{"formula": "cubic perovskite strontium zirconate", "case": "under an applied pressure of 5 GPa", "xc": "RPBE", "lowest zone-centre optic mode frequency (negative when imaginary) [cm⁻¹]": -45.66}
{"formula": "half-Heusler TiPtGe", "case": "uniaxial strain ε = +2.4% along [001]", "xc": "PET-OMAD-S (machine-learned potential)", "lowest zone-centre optic mode frequency (negative when imaginary) [cm⁻¹]": 194.3}
{"formula": "Hf6NbC4N3", "sg": "R3m", "xc": "PET-OMAD-S (machine-learned potential)", "lowest zone-centre optic mode frequency (negative when imaginary) [cm⁻¹]": 62.71}
{"formula": "2H-gold", "xc": "PBEsol", "lowest zone-centre optic mode frequency (negative when imaginary) [cm⁻¹]": 43.50}
{"formula": "ScNbP2Cl2", "sg": "No. 6", "xc": "PBE+D3(BJ)", "lowest zone-centre optic mode frequency (negative when imaginary) [cm⁻¹]": 150.6}
{"formula": "HfSeO", "case": "free-standing 2D crystal", "xc": "r²SCAN", "lowest zone-centre optic mode frequency (negative when imaginary) [cm⁻¹]": 130.9}
{"formula": "BAs", "case": "sheet", "xc": "GFN1-xTB (tight binding)", "lowest zone-centre optic mode frequency (negative when imaginary) [cm⁻¹]": -190.0}
{"formula": "yttrium scandium indium nitride YSc3InN5", "sg": "No. 160", "xc": "PET-OMat-S (machine-learned potential)", "lowest zone-centre optic mode frequency (negative when imaginary) [cm⁻¹]": 84.44}
{"formula": "titanium dioxide(B)", "xc": "Buckingham (force field)", "lowest zone-centre optic mode frequency (negative when imaginary) [cm⁻¹]": 154.1}
{"formula": "zinc-blende beryllium selenide", "case": "uniaxial strain ε = +2% along [110]", "experimental value": "unstrained BeSe (F-43m): electronic permittivity 6.1", "xc": "PBEsol", "lowest zone-centre optic mode frequency (negative when imaginary) [cm⁻¹]": 492.7, "mean electronic dielectric constant ε∞": 6.112, "directionally averaged long-wavelength refractive index": 2.472}
{"formula": "potassium magnesium arsenide KMgAs", "sg": "No. 129", "case": "keeping the KMgSb lattice", "xc": "PET-OMat-S (machine-learned potential)", "lowest zone-centre optic mode frequency (negative when imaginary) [cm⁻¹]": 69.43}
{"formula": "Hg2SSe", "sg": "P4/nmm", "xc": "SevenNet-l3i5 (machine-learned potential)", "lowest zone-centre optic mode frequency (negative when imaginary) [cm⁻¹]": 21.74}
{"formula": "copper silver iodide CuAgI2", "sg": "No. 115", "xc": "PBEsol", "lowest zone-centre optic mode frequency (negative when imaginary) [cm⁻¹]": 38.28}
{"formula": "ordered GeS0.5Te0.5", "sg": "No. 6", "case": "+1.6% equibiaxial strain in (001)", "xc": "PET-OMat-S (machine-learned potential)", "lowest zone-centre optic mode frequency (negative when imaginary) [cm⁻¹]": 73.54}
{"formula": "niobium molybdenum nitride NbMoN2", "sg": "No. 156", "xc": "PET-OMat-S (machine-learned potential)", "lowest zone-centre optic mode frequency (negative when imaginary) [cm⁻¹]": 84.96}
{"formula": "mercury cadmium telluride HgCd2Te3", "sg": "No. 156", "xc": "PBE+D3", "lowest zone-centre optic mode frequency (negative when imaginary) [cm⁻¹]": 14.71}
{"formula": "Sb2Se2Te", "sg": "No. 160", "xc": "PBE+D3(BJ)", "lowest zone-centre optic mode frequency (negative when imaginary) [cm⁻¹]": 51.08}
{"formula": "tin disulfide (SnS2)", "case": "free-standing 2D crystal, biaxial in-plane strain ε = +4.5%", "xc": "PET-MAD-S 1.6 (machine-learned potential)", "lowest zone-centre optic mode frequency (negative when imaginary) [cm⁻¹]": 183.7}
{"formula": "magnesium hafnium nitride Mg4HfN4", "sg": "No. 215", "xc": "PET-OMAD-S (machine-learned potential)", "lowest zone-centre optic mode frequency (negative when imaginary) [cm⁻¹]": 196.1}
{"formula": "B2 MgSc", "case": "uniaxial strain ε = +1% along [110]", "xc": "r²SCAN", "lowest zone-centre optic mode frequency (negative when imaginary) [cm⁻¹]": 265.5}
{"formula": "ordered Si0.5Ge0.25Sn0.25", "sg": "No. 25", "case": "[100]–[001] shear strain: +3%", "xc": "PET-MAD-S 1.6 (machine-learned potential)", "lowest zone-centre optic mode frequency (negative when imaginary) [cm⁻¹]": 89.85}
{"formula": "wurtzite aluminum phosphide", "sg": "No. 186", "case": "uniaxial strain ε = -1% along [1-100]", "xc": "GFN1-xTB (tight binding)", "lowest zone-centre optic mode frequency (negative when imaginary) [cm⁻¹]": 92.88}
{"formula": "SbInSe2Te", "sg": "No. 160", "xc": "SevenNet-0+D3(BJ) (machine-learned potential)", "lowest zone-centre optic mode frequency (negative when imaginary) [cm⁻¹]": 39.19}
{"formula": "WO3", "sg": "Ama2", "case": "on the lattice of CrO3", "experimental value": "unstrained WO3 (P21/c): electronic permittivity 5 (300 K)", "xc": "PBE+D3(BJ)", "lowest zone-centre optic mode frequency (negative when imaginary) [cm⁻¹]": 14.75, "mean electronic dielectric constant ε∞": 3.822}
{"formula": "Al3PAsSb", "sg": "P3m1", "case": "-1% uniaxial strain along [11-20]", "xc": "PBE", "lowest zone-centre optic mode frequency (negative when imaginary) [cm⁻¹]": 54.05}
{"formula": "ordered Ga0.5Al0.5As0.5Sb0.5", "sg": "No. 156", "xc": "PET-OMAD-S (machine-learned potential)", "lowest zone-centre optic mode frequency (negative when imaginary) [cm⁻¹]": 53.03}
{"formula": "ordered Hf1.5Zr0.5TaN3", "sg": "No. 5", "xc": "PET-OMAD-S (machine-learned potential)", "lowest zone-centre optic mode frequency (negative when imaginary) [cm⁻¹]": 116.5}
{"formula": "MgZnO2", "sg": "P4/mmm", "case": "-3% uniaxial strain along [110]", "xc": "PBEsol", "lowest zone-centre optic mode frequency (negative when imaginary) [cm⁻¹]": 166.8, "mean electronic dielectric constant ε∞": 4.238}
{"formula": "Al7P2As5", "sg": "No. 160", "xc": "PET-OMAD-S (machine-learned potential)", "lowest zone-centre optic mode frequency (negative when imaginary) [cm⁻¹]": 39.62}
{"formula": "lanthanum yttrium oxide (LaYO3)", "sg": "No. 156", "xc": "PBEsol", "lowest zone-centre optic mode frequency (negative when imaginary) [cm⁻¹]": 119.6, "mean electronic dielectric constant ε∞": 4.709, "directionally averaged long-wavelength refractive index": 2.170, "birefringence (ne − no)": -0.042}
{"formula": "mercury lead selenide HgPbSe2", "sg": "No. 123", "xc": "PBEsol", "lowest zone-centre optic mode frequency (negative when imaginary) [cm⁻¹]": 24.04}
{"formula": "Pt-Ag compound PtAg3", "sg": "No. 221", "xc": "EAM (force field)", "lowest zone-centre optic mode frequency (negative when imaginary) [cm⁻¹]": 103.0}